Computed values

| formula | space group | system | observed | method | average volume per atom [Å^3/atom] |
|---|---|---|---|---|---|
| trigonal K2Fe2O7B2 | P321, trigonal | - | volume = 14.46 Å³/atom (93 K, diffraction) | r2SCAN+U | 14.7 |
| tetragonal AuPdHf4 | P4/mmm, tetragonal | - | - | r²SCAN | 19.8 |
| rhombohedral BiSc2Se | R-3m, rhombohedral | - | - | r2SCAN+rVV10 | 23.2 |
| trigonal platinum ditelluride | P-3m1, trigonal | - | volume = 24.43 Å³/atom (diffraction) | vdW-DF3-opt2 | 25.0 |
| trigonal NbCs2F6 | P-3m1, trigonal | - | volume = 19.50 Å³/atom (293 K, diffraction) | r²SCAN | 19.3 |
| monoclinic In4Mg7La3 | C2/m, monoclinic | - | - | r²SCAN | 26.4 |
| tetragonal VZrN | P4/nmm, tetragonal | no spin | - | r²SCAN | 12.8 |
| LuMgCrS4 | Imma | - | - | r2SCAN+rVV10 | 20.9 |
| triclinic V4Bi6CaO20 | P-1, triclinic | - | - | r2SCAN+U | 14.7 |
| columbite manganese(II) niobate | - | - | volume = 11.73 Å³/atom (diffraction) | r2SCAN+rVV10 | 11.6 |
| monoclinic SnHgCu2Te3Se | Cm, monoclinic | - | - | r2SCAN+rVV10 | 28.3 |
| rhombohedral InEr2Te | R-3m, rhombohedral | - | - | r²SCAN | 28.5 |
| tetragonal CrLaAsO | P4/nmm, tetragonal | - | volume = 18.34 Å³/atom (300 K, diffraction) | r²SCAN | 18.9 |
| BeTe | P4/nmm | - | - | r2SCAN+rVV10 | 23.8 |
| rhombohedral Re2NiSr4O12 | R-3m, rhombohedral | - | volume = 12.41 Å³/atom (diffraction) | r²SCAN | 12.4 |
| monoclinic Mo3Pr2O12 | C2/c, monoclinic | - | - | HSE06 | 15.0 |